Crystal  Symmetry  System  experiment  Method  Remark  Volume per atom [Å^3/atom]
AlGaIn₂N₄  Pm, monoclinic  -  -  DFT-PBE  -  13.4
α-CdSO₄  -  -  volume = 12.12 Å³/atom (diffraction)  SevenNet-0 (machine-learned potential)  -  13.1
Sn₃Ti₅  P6₃/mcm, hexagonal  +1.2% biaxial strain in the (0001) plane  unstrained Sn3Ti5 (P63/mcm): volume = 19.13 Å³/atom (diffraction)  DFT-PBE  -  19.6
PtHfS₄  P2/m, monoclinic  +3% biaxial strain in the (100) plane  -  CHGNet 0.3.0+D3(BJ) (machine-learned potential)  doubtful: it relaxed to a cell whose proportions differ from the given one's by over 8%  19.6
marcasite-type RuSb₂  Pnnm, orthorhombic  -  volume = 21.05 Å³/atom (diffraction)  AM05  -  20.9
Co₇Fe₃  Amm2, orthorhombic  +1% biaxial strain in the (001) plane  -  DFT-PBEsol  -  10.7
Si₂O₃H₂  R3̄, rhombohedral  +2.4% uniaxial strain along [0001]  unstrained Si2O3H2 (R-3): volume = 12.80 Å³/atom (29 K, diffraction)  rev-vdW-DF2  -  12.6
CuBS2  I-42d  +1.2% biaxial strain in the (001) plane  -  PET-OMAD-S (machine-learned potential)  -  13.9
SnPbSSe  Amm2, orthorhombic  -  -  DFT (r2SCAN)  -  27.1
rock-salt InN  Fm3̄m, cubic  -  InN (P63mc): volume = 15.39 Å³/atom (diffraction)  DFT-PBEsol  -  12.5
Ti3Ta3C4Si2  P3m1  +1.6% biaxial strain in the (0001) plane  -  PET-OMat-S (machine-learned potential)  -  12.8
Nb₄TiCN₄  C2/m, monoclinic  -  -  PET-OMat-S (machine-learned potential)  -  10.9
B20 NiSi  P213  +2.4% uniaxial strain along [001]  unstrained NiSi (Pnma): volume = 12.09 Å³/atom (diffraction)  PET-OMat-S (machine-learned potential)  -  11.5
InScO₃  R32, rhombohedral  -0.5% uniaxial strain along [1-100]  -  DFT-PBEsol  -  12.1
AgNiMnGe  F4̄3m, cubic  -  -  DFT-PBEsol  -  13.9
SiO₂  C2/c, monoclinic  -  SiO2 (P3221): volume = 12.58 Å³/atom (298 K, diffraction)  DFT-PBE  -  15.6
GaTlZnO₄  R3m, rhombohedral  +0.75% biaxial strain in the (10-10) plane  -  PET-MAD-S 1.6+D3(BJ) (machine-learned potential)  -  12.2
Co₃DyB₄O₁₂  R32, rhombohedral  -  -  PBE+U  -  9.2
Tl2ClI  Amm2  -0.8% biaxial strain in the (001) plane  -  rev-vdW-DF2  -  35.1
rock-salt InSb  -  -  InSb (F-43m): volume = 34.12 Å³/atom (diffraction)  rSCAN  -  28.1
TaNi3Cu3Ga  Pmmm  at 12 GPa  -  AM05  -  11.4
GaIn₃PAs₃  Pmm2, orthorhombic  -  -  DFT (r2SCAN)  -  26.3
TiZrBa₂O₆  Pmm2, orthorhombic  -  -  PET-OMat-S+D3(BJ) (machine-learned potential)  -  14.1
Hf2Mn3CuBi3  P63/mcm  -  -  DFT-PBE  -  20.0
Sn₈AuPd  C222, orthorhombic  +1.5% uniaxial strain along [010]  -  revPBE  -  26.6
RuFe₇  Im3̄m, cubic  -  -  DFT-PBEsol  -  11.5
Al₁₆Co₃Lu₄  P4/mmm, tetragonal  -  -  DFT-PBE  -  17.1
SnGe3S2Se2  Pm  +1.6% biaxial strain in the (001) plane  -  rev-vdW-DF2  -  23.9
GaInTe₂  P4/mmm, tetragonal  -  -  DFT-PBEsol  -  27.0
Ag3CuIn4  Pmm2  +1.5% biaxial strain in the (001) plane  -  DFT-PBE  -  21.4
InGaAl2O6  R3  +1% biaxial strain in the (0001) plane  -  SevenNet-l3i5+D3(BJ) (machine-learned potential)  -  10.0
ZrSb2  Fddd  -0.75% biaxial strain in the (100) plane  unstrained ZrSb2 (Pnnm): volume = 24.13 Å³/atom (diffraction)  DFT-PBE  -  23.3